Calculated properties

Compound  Space group  Case  Method  Calculated smallest valence-to-conduction band gap at the same k-point [eV]  experiment
GaSb  -  (110) film, about 11 Å thick, with Bi for the outermost Sb  DFT-PBEsol  0.493  -
As₂S₃  P1̄, No. 2  2D sheet, 1 layer  r2SCAN+D3(BJ)  2.462  bulk As2S3 (phase not stated): smallest direct gap = 2.9 eV (single crystal, 10 K, strong direct-transition edge, optical absorption)
indium gallium phosphide In₂GaP₃  I4̄m2, No. 119  (100) slab, 8.1 Å film  DFT-PBEsol  1.284  -
magnesium oxide MgO  -  (110) slab, 13.4 Å film  revPBE  2.240  bulk MgO (rock salt, Fm-3m): band gap = 7.7 eV
LiGaS2  P3m1  (11-20) surface, 11.4 Å film  PBE0@PBE  3.450  LiGaS2 (Pna21): optical gap = 4.02 eV (at 80 K, from a Tauc plot of absorption, on a single crystal)
SiGe  P3̄m1, No. 164  (112̄0) slab, 9.9 Å film, hydrogen-capped  DFT (LDA)  1.187  -
W₂MoS₄Se₂  Cm, No. 8  -  HSE06@PBE  2.063  -
wurtzite GaN  P63mc  (10-10) surface, 8.3 Å film  HSE06@PBE  2.850  bulk GaN (2H, P63mc): band gap = 3.4 eV